DFT results

We ran HSE06 on NiAs-type NbS (ε$_{biax}$ = -3% in the (10$\bar{1}$0) plane) and found that its calculated bandgap energy is 0.00 eV.

We ran r2SCANh on LaLu3O6 (space group Pmn21) (+2% biaxial strain in the (100) plane, other dimensions held) and found that its calculated bandgap energy is 3.78 eV.

We ran LDA on CoPt$_{2}$Pd (space group #123) and found that its calculated bandgap energy is 0.00 eV.

We ran SG4 on InSn (space group #59) and found that its calculated bandgap energy is 0.00 eV. Measurements on InSn (phase not stated) find a band gap of 0 eV (a metal, no gap).

When SrPtGe$_{3}$ (space group #42) is calculated with SG4, the calculated bandgap energy is 0.00 eV. In experiments on SrPtGe3 (BaNiSn3 type, I4mm), the band gap is 0 eV (a metal, no gap).

We ran HSE06 on ordered Ga$_{0.5}$Al$_{0.5}$N (space group #166) (under an applied pressure of 4.5 GPa) and found that its calculated bandgap energy is 3.90 eV.

When MoRu3Si4 (space group R3) is calculated with HISS, the calculated bandgap energy is 0.00 eV.

When K$_{2}$AsOF$_{5}$ (space group #107) is calculated with DSH, the calculated bandgap energy is 9.46 eV.

We ran r2SCAN on B$_{4}$PAsSb$_{2}$ (space group #25) (under an applied pressure of 6 GPa) and found that its calculated bandgap energy is 0.29 eV.

We ran CAM-B3LYP+SOC on ordered PbS$_{0.4}$Se$_{0.6}$ (space group #139) and found that its calculated bandgap energy is 2.39 eV.

We ran HISS on ZrTiMoLi (space group #216) and found that its calculated bandgap energy is 0.00 eV.

When RbBaAs (space group #194) is calculated with WC, the calculated bandgap energy is 0.48 eV.

We ran r2SCAN0 on Hf3N4 (space group C2/m) and found that its calculated bandgap energy is 2.83 eV. In the lab, Hf3N4 (I-43d) shows a band gap of 1.8 eV (at an unstated temperature, by x-ray absorption and emission).

We ran r2SCAN on SrCdO₂ (space group P3₁21) and found that its calculated bandgap energy is 1.93 eV.

We ran HISS+SOC on K$_{2}$LiNbO$_{4}$ (space group #82) and found that its calculated bandgap energy is 6.92 eV.

We ran rSCAN on Al$_{3}$P$_{2}$As (space group #44) (under an applied pressure of 2 GPa) and found that its calculated bandgap energy is 1.76 eV.

We ran MS-B86bl on Pb$_{3}$CdSnS$_{5}$ (space group #160) (+1% strain along [0001], no Poisson relaxation) and found that its calculated bandgap energy is 0.52 eV.

We ran r2SCAN on AgAlSiTe3Se (space group P1) and found that its calculated bandgap energy is 1.73 eV.

We ran HSE06 on In2Ga3P4Sb (space group R3m) (-1.6% biaxial strain in the (0001) plane) and found that its calculated bandgap energy is 0.38 eV.

We ran mBJ on Na$_{2}$CuAsS$_{4}$ (space group #121) (lattice fixed to that of Na$_{2}$CuSbS$_{4}$) and found that its calculated bandgap energy is 1.03 eV.

When Hf3Al2B4 (space group R32) (+0.8% uniaxial strain along [1-100]) is calculated with HISS, the calculated bandgap energy is 0.00 eV.

When tetragonal ZrO$_{2}$ (ε_[100] = +2%, uniaxial) is calculated with HSE12, the calculated bandgap energy is 6.12 eV. Experimentally, unstrained ZrO2 (tetragonal, P42/nmc) has a band gap of 5.8 eV.

We ran HSE12 on MnP-type NiSi (space group #62) (ε_[100] = +1%, uniaxial) and found that its calculated bandgap energy is 0.00 eV. Experimentally, unstrained NiSi (Pnma) has a band gap of 0 eV (a metal, no gap).

We ran optB88-vdW on ScInSb$_{2}$Se$_{6}$ (space group #160) and found that its calculated bandgap energy is 0.29 eV.

When V$_{2}$Ga$_{3}$ (space group #12) is calculated with HSE12, the calculated bandgap energy is 0.00 eV.

When AgPdGa (space group #187) (lattice fixed to that of MgPdGa) is calculated with HSE06, the calculated bandgap energy is 0.00 eV.

We ran HSE06 on LaYBi$_{2}$ (space group #166) (ε$_{biax}$ = -1% in the (10$\bar{1}$0) plane) and found that its calculated bandgap energy is 0.00 eV.

When W2IrRh (space group Pmm2) is calculated with HSE06, the calculated bandgap energy is 0.00 eV.

When CdPbSeTe (space group P3m1) (at 4.5 GPa) is calculated with HSEsol, the calculated bandgap energy is 0.26 eV.

We ran r2SCAN on Fr3CsPt2H4 (space group Amm2) (+1.5% biaxial strain in the (100) plane) and found that its calculated bandgap energy is 1.60 eV.

When Mg2ZnO3 (space group I4/mmm) (+1.2% uniaxial strain along [110]) is calculated with evGW0@PBEsol, the calculated bandgap energy is 4.84 eV.

We ran r2SCAN on Pb$_{2}$SrS$_{3}$ (space group #164) and found that its calculated bandgap energy is 1.52 eV.